{"compound": "rhombohedral Hf₇Sr₂O₁₆", "space_group": "R3̄", "method": "Boltzmann equation in r²SCAN", "share of the lattice thermal conductivity that is tunnelling between modes at 300 K by the Boltzmann equation in r2SCAN [%]": 11.09, "ratio of the best direction's lattice thermal conductivity to the worst's at 300 K by the Boltzmann equation in r2SCAN": 1.23, "lattice thermal conductivity in r2SCAN at 300 K in the worst direction [W/(m K)]": 5.39, "mean width of the phonons, as a share of their frequency, at 300 K by the Boltzmann equation in r2SCAN [%]": 2.36, "mean lattice thermal conductivity at 300 K by the Boltzmann equation in r2SCAN [W/(m K)]": 5.80}
{"compound": "defect chalcopyrite In₂CdSe₄", "system": "(101) slab", "method": "r²SCAN+rVV10", "remark": "may be polar", "surface energy [J/m2]": 0.57}
{"compound": "monoclinic ordered Bi₂Te₂.₅Se₀.₅", "space_group": "C2/m", "method": "DFT-HSE06", "calculated least direct gap [eV]": 0.37}
{"compound": "CsSb2F7", "space_group": "C2/c", "method": "an optimally tuned hybrid with spin-orbit coupling", "calculated band gap [eV]": 7.46}
{"compound": "hexagonal Bi₃CuZr₅", "space_group": "P6₃/mcm", "method": "DFT-r2SCAN", "volume [Å³/atom]": 21.9, "experiment": "volume 22.81 Å³/atom (293 K, diffraction)"}
{"compound": "orthorhombic ZrCuNaS₃", "space_group": "Pnma", "method": "a fit to the RPA's screening (on r²SCAN's bands)", "inverse range of the screening [Å⁻¹]": 1.26}
{"compound": "tetragonal VHf₅Si₄", "space_group": "P4/m", "method": "DFT-r2SCAN", "largest atomic moment [μB]": 1.45, "magnetisation [T]": 0.00, "size of the spin polarisation at Fermi level [%]": 0.00, "lead of parallel spins over the best other order [meV per magnetic atom]": -76}
{"compound": "orthorhombic ZnSrO₂", "space_group": "Pnma", "method": "r²SCAN+rVV10", "density [g/cm³]": 5.65, "energy above competing phases [meV/atom]": -14, "cohesive energy [eV/atom]": 4.69}
{"compound": "triclinic SiAsS", "space_group": "P1̄", "method": "TASK", "calculated excess of the least direct gap over the band gap in TASK [eV]": 0.71}
{"compound": "tetragonal FeLiP", "space_group": "P4/nmm", "method": "DFT-r2SCAN", "volume [Å³/atom]": 13.1}
{"compound": "L10 FePd", "space_group": "P4/mmm", "system": "(201) surface", "method": "DFT-r2SCAN", "work function [eV]": 4.36}
{"compound": "chalcopyrite MgGeAs₂", "method": "HSEsol", "static permittivity": 11.5}
{"compound": "orthorhombic Al₂ZnNi₅", "space_group": "Cmmm", "system": "(110) slab, ISPIN = 1", "method": "DFT-r2SCAN", "work function [eV]": 4.36}
{"compound": "orthorhombic TiSc₃N₄", "space_group": "Cmmm", "method": "DFT-r2SCAN", "spin polarisation of the current, negative for the minority spin [%]": 0.00, "lowest plasma frequency of any direction [eV]": 4.63, "highest plasma frequency of any direction [eV]": 4.77, "resistivity times mean free path [10⁻¹⁶ Ω m²]": 16.1, "resistivity times mean free path, along the best axis [10⁻¹⁶ Ω m²]": 15.6, "resistivity times mean free path, along the worst axis [10⁻¹⁶ Ω m²]": 16.9}
{"compound": "hexagonal Ca₃SbBO₃", "space_group": "P6₃/mmc", "system": "gap: G0W0, wavelength: 589, thickness: 500", "method": "G0W0@r²SCAN", "calculated band gap by G0W0 to which the spectrum is moved [eV]": 3.65}
{"compound": "fluorite-type RaF₂", "method": "DFT-r2SCAN", "lattice thermal conductivity along a at 300 K by the Boltzmann equation in r2SCAN [W/(m K)]": 8.64, "lattice thermal conductivity along b at 300 K by the Boltzmann equation in r2SCAN [W/(m K)]": 8.64, "lattice thermal conductivity along c at 300 K by the Boltzmann equation in r2SCAN [W/(m K)]": 8.64, "free path beyond which half of the heat is carried at 300 K by the Boltzmann equation in r2SCAN [nm]": 63.8, "mean lattice thermal conductivity with one isotope of each element at 300 K by the Boltzmann equation in r2SCAN [W/(m K)]": 8.64, "share of the heat-carrying phonons' scattering that is by four-phonon collisions at 300 K by the Boltzmann equation in r2SCAN [%]": 11.4}